Al4NP2As in No. 25 was studied in DFT-PBEsol (remark: doubtful), where its static dielectric constant equals 12.8.
LuIn4 in No. 11 was studied in optB86b-vdW, where its density of states within about 0.2 eV of the Fermi level equals 0.483 states/eV per atom.
Fe6BSi2 in P-62m (+1.5% biaxial strain in the (0001) plane) was studied in DFT-r2SCAN, where its lattice constant a equals 6.246 Å, its lattice constant c equals 2.887 Å, its density equals 6.844 g/cm³, its mean distance to the nearest neighbour equals 2.265 Å, its shortest distance from Fe to its first shell of neighbours equals 2.095 Å and its longest distance from Fe to its first shell of neighbours equals 2.887 Å.
Within HSE12s+SOC, Sr4Au3Sb in No. 139 (-2% (001) biaxial strain) is found to have a computed band gap of 0.00 eV.
Ti3Ni5Al4 in No. 25 was studied in DFT-r2SCAN, where its density of states within about 0.4 eV of the Fermi level equals 0.726 states/eV per atom.
Within optB88-vdW, RuCu3Al6 in No. 156 (under +1.2% shear between [1-100] and [0001]) is found to have a density of states within about 0.2 eV of the Fermi level of 0.203 states/eV per atom.
Within DFT-HSE06, Pd8SbP2 in C2/m is found to have a volume of 15.2 Å³/atom.
Within DFT-PBEsol, GeCrF6 in R-3m (on the lattice of GeWF6) is found to have a net magnetic moment of 0.50 μB/atom.
Within DFT (LDA), RbCuAlF6 in P312 is found to have a spin polarisation near the Fermi level of -100 % and a largest spin moment on one atom of 0.735 μB.
Within DFT-r2SCAN, Au3Ag4Cu2Bi3 in P3m1 is found to have a density of 11.84 g/cm³, a mean distance to the nearest neighbour of 2.764 Å, a lattice constant a of 3.369 Å, a lattice constant c of 25.34 Å and a mean distance from the Bi site to its 12 nearest neighbours of 3.198 Å.
Ba2CuF6 in No. 139 was studied in TPSS, where its density of states within about 0.2 eV of the Fermi level equals 0.094 states/eV per atom, its spin polarisation near the Fermi level equals -99.99 % and its largest spin moment on one atom equals 0.728 μB.
CaCoFeGe2 in I-4m2 (on the lattice of CaIrFeGe2) was studied in DFT-PBEsol, where its net magnetic moment equals 0.09 μB/atom.
Within PET-OMat-S (machine-learned potential), RuCo2Ni2Si10 in No. 160 is found to have a volume of 13.5 Å³/atom.
Zn4MnSe4Te in I-4 was studied in DFT-HSE06, where its density equals 5.081 g/cm³, its mean distance to the nearest neighbour equals 2.499 Å, its lattice constant a equals 9.221 Å, its lattice constant c equals 5.842 Å and its mean distance from the Zn site to its 4 nearest neighbours equals 2.518 Å.
K2Ga3 in I4/mmm was studied in evGW0@r²SCAN, where its computed band gap equals 0.74 eV.
C12H14Ru in No. 19 (4.5 GPa) was studied in r²SCAN+D3(BJ) (remark: without LO-TO splitting), where its highest zone-center phonon frequency equals 3250 cm-1.
Within DFT-HSE06, Ca2NbN3 in No. 15 (-3% (010) biaxial strain) is found to have a computed smallest direct gap of 3.359 eV.
C in R-3m (-0.5% uniaxial strain along [0001]) was studied in rVV10, where its volume equals 9.0 Å³/atom. Experimentally, unstrained C (Fd-3m) has a volume of 5.67 Å³/atom (323 K, diffraction).
Al8P5As3 in No. 38 (Amm2 chemical order, 54% hetero-pairs) was studied in DFT-HSE06, where its formation energy equals -0.69 eV/atom.
Within r²SCAN+SOC, Hf2Ti2Cd2AlGa in No. 25 is found to have a density of states within about 0.4 eV of the Fermi level of 0.779 states/eV per atom.
HfZrSnS6 in P3m1 was studied in DFT-r2SCAN, where its density equals 4.992 g/cm³, its mean distance to the nearest neighbour equals 2.645 Å, its lattice constant a equals 4.401 Å, its lattice constant c equals 11.52 Å and its mean distance from the S site to its first shell of neighbours equals 2.966 Å.
Within DFT-PBEsol, Hf2Mn3Fe in R-3m is found to have a volume of 13.5 Å³/atom.
Within DFT-HSE06, Ba2SiO4 in No. 11 (-3.6% (100) biaxial strain) is found to have a mean electron effective mass of 0.46 m_e.
Cu7Pb in No. 225 was studied in SevenNet-0 (machine-learned potential), where its shear modulus (Hill average) equals 26.85 GPa, its Young's modulus (Hill average) equals 74.19 GPa, its elastic constant C11 equals 124.5 GPa, its elastic constant C12 equals 94.07 GPa, its elastic constant C44 equals 39.24 GPa and its Poisson's ratio (Hill average) equals 0.381.